Q: What does GGA-PBEsol give for zircon-type VYO4?
A: The elastic stiffness constant C33 is 317.3 GPa, the elastic stiffness constant C44 is 45.84 GPa, the Voigt-Reuss-Hill Poisson ratio ν_VRH is 0.337, the longitudinal wave velocity of the polycrystalline aggregate is 6.921 km/s, the v_t (polycrystal) is 3.434 km/s and the Debye characteristic temperature from elastic data is 486.1 K.
As measured, it has a C33 of 313.7 GPa (zircon, 300 K, ultrasonic) and a C44 of 48.3 GPa. As measured, VYO4 (I41/amd) has a Poisson's ratio of 0.33 (single crystal, Nd-doped).

Q: What does HSE06@PBE give for MoSeTe in R3m?
A: The calculated direct gap E_g,dir is 1.808 eV.

Q: What does GGA-PBE give for MoHfN2 in P-6m2?
A: The formation energy from the elements is -0.85 eV/atom.

Q: What does r²SCAN give for L12 Pd3La (under biaxial strain of -1.2% in the (001) plane)?
A: The V/N is 18.3 Å³/atom.
In the lab, unstrained Pd3La (Pm-3m) shows a volume of 18.98 Å³/atom (diffraction).

Q: What does GGA-PBEsol give for PbSc3C in Pm-3m?
A: The Voigt-Reuss-Hill Poisson ratio ν_VRH is 0.188, the longitudinal wave velocity of the polycrystalline aggregate is 5.798 km/s, the v_t (polycrystal) is 3.596 km/s and the Debye characteristic temperature from elastic data is 447.5 K.

Q: What does EAM (force field) give for MoW2Ta in Pmmm?
A: The bulk elastic modulus is 262 GPa.

Task: estimate the r²SCAN result for half-Heusler PtHfGe.
Answer: hole effective mass (harmonic mean over directions) 0.307 m0

Task: estimate the GGA-PBEsol result for NiAs-type NiTe.
Answer: V/N 17.7 Å³/atom
Measurements on it find a volume of 18.45 Å³/atom (diffraction).

Task: estimate the GGA-PBEsol result for NaSbF6 in Fm-3m (P = 5 GPa).
Answer: bulk elastic modulus 56 GPa

Q: What does GGA-PBEsol give for L12 Ag3Au in Pm-3m (remark: without LO-TO splitting)?
A: The ω_max(Γ) is 172 cm-1.

Task: estimate the GGA-PBEsol result for In in I4/mmm (at 2 GPa).
Answer: intrinsic resistivity at 300 K 6.2 uOhm cm
In the lab, In (body-centred tetragonal, I4/mmm) at ambient pressure shows a resistivity of 8.37 μΩ cm (293 K).

Q: What does GGA-PBEsol give for antifluorite Na2Te (uniaxial strain ∥ [001]: -2%)?
A: The modulus of rigidity (Hill average) is 11.39 GPa, the polycrystalline Young's modulus (Hill) is 28.92 GPa, the total energy per atom referenced to zero strain is 1.068 meV/atom, the uniaxial stress (tension positive) is -0.534 GPa and the Voigt-Reuss-Hill Poisson ratio ν_VRH is 0.269.